Calculated properties

With r²SCAN, we obtain for Bi1 Cs1 Pb3 (space group #107) a formation energy from the elements of -0.25 eV atom⁻¹. With r²SCAN, we obtain for Sc5SeS4 (space group R-3m) a formation energy from the elements of -2.05 eV atom⁻¹. Calculations on KAlO2 (space group Fd-3m) with r²SCAN yield a formation energy from the elements of -2.72 eV atom⁻¹. Experimentally, KAlO2 (Pbca) has a formation enthalpy of -1141 kJ/mol (298 K). Calculations on Mg1 Mn1 Te2 (space group #122) with r²SCAN yield a formation energy from the elements of -0.82 eV atom⁻¹. With r²SCAN, we obtain for C1 Mg1 Y3 (space group #221) a formation energy from the elements of -0.30 eV atom⁻¹. With HSE, we obtain for Cd1 Cu2 S2 Sn1 Te2 (space group #42) a formation energy from the elements of -0.40 eV atom⁻¹. With vdW-DF3-opt2, we obtain for Ba2 Cu1 Pd1 (space group #194) a formation energy from the elements of -0.34 eV atom⁻¹. Calculations on Co2NiGe2 (space group Pmma) with r²SCAN yield a formation energy from the elements of -0.12 eV atom⁻¹. With r²SCAN, we obtain for Mg2 Zn17 (space group #166) a formation energy from the elements of -0.02 eV atom⁻¹. With r²SCAN, we obtain for Hf1 Pd6 Ta1 (space group #123) a formation energy from the elements of -0.66 eV atom⁻¹. With r²SCAN, we obtain for Mg1 N1 Zr2 (space group #166) a formation energy from the elements of -0.97 eV atom⁻¹. Calculations on Ga3AlP4 (space group P-43m) with r2SCAN+rVV10 yield a formation energy from the elements of -0.56 eV atom⁻¹. Calculations on O4 Pb1 Zr1 (space group #13) with r2SCAN+rVV10 yield a formation energy from the elements of -2.38 eV atom⁻¹. Calculations on Mg1 O6 Sb2 (space group #162) with HSE yield a formation energy from the elements of -1.72 eV atom⁻¹. As measured, Mg1 O6 Sb2 (P42/mnm) has a formation enthalpy of -1733 kJ/mol (at 298 K, from the Gibbs energy and entropy). With r²SCAN, we obtain for Cu4 Rh1 (space group #87) a formation energy from the elements of 0.02 eV atom⁻¹. With HSE, we obtain for Mo1 O6 V3 (space group #146) a formation energy from the elements of -2.48 eV atom⁻¹. Calculations on double perovskite NiMnIn2O6 with r2SCAN+U yield a formation energy from the elements of -1.75 eV atom⁻¹. Calculations on Bi2 Mo1 O6 (space group #64) with r²SCAN yield a formation energy from the elements of -1.69 eV atom⁻¹. With r²SCAN, we obtain for ThMnSi2 (space group Cmcm) a formation energy from the elements of -0.63 eV atom⁻¹. Calculations on Al1 Cu2 In1 S2 Se2 (space group #5) with HSE yield a formation energy from the elements of -0.75 eV atom⁻¹. Calculations on Bi3 Sr1 (space group #221) with r²SCAN yield a formation energy from the elements of -0.48 eV atom⁻¹. Calculations on C3 Hf2 O1 Zr2 (space group #12) with r²SCAN yield a formation energy from the elements of -1.54 eV atom⁻¹. Calculations on chalcopyrite LiInTe2 with HSE yield a formation energy from the elements of -0.77 eV atom⁻¹. With revTPSS, we obtain for Ag2 Sr1 (space group #74) a formation energy from the elements of -0.19 eV atom⁻¹. With r²SCAN, we obtain for Ru1 Ta6 W5 (space group #71) a formation energy from the elements of -0.19 eV atom⁻¹. With r²SCAN, we obtain for Cr3 La2 Mo1 O12 Sr2 (space group #12) a formation energy from the elements of -2.97 eV atom⁻¹. With r2SCAN+rVV10, we obtain for Sb1 Sc2 Te1 (space group #123) a formation energy from the elements of -1.25 eV atom⁻¹. With r²SCAN, we obtain for Ca1 La1 Ni2 (space group #38) a formation energy from the elements of -0.17 eV atom⁻¹. Calculations on Ag1 Cu2 Ta1 Te4 (space group #121) (no spin) with r2SCAN+rVV10 yield a formation energy from the elements of -0.08 eV atom⁻¹. Calculations on half-Heusler ZrRhSb with HSE yield a formation energy from the elements of -1.29 eV atom⁻¹. Calculations on NbIr2 (space group I41/amd) with r²SCAN yield a formation energy from the elements of -0.64 eV atom⁻¹. Calculations on FeCo2 (space group P4/mmm) with r²SCAN yield a formation energy from the elements of -0.14 eV atom⁻¹.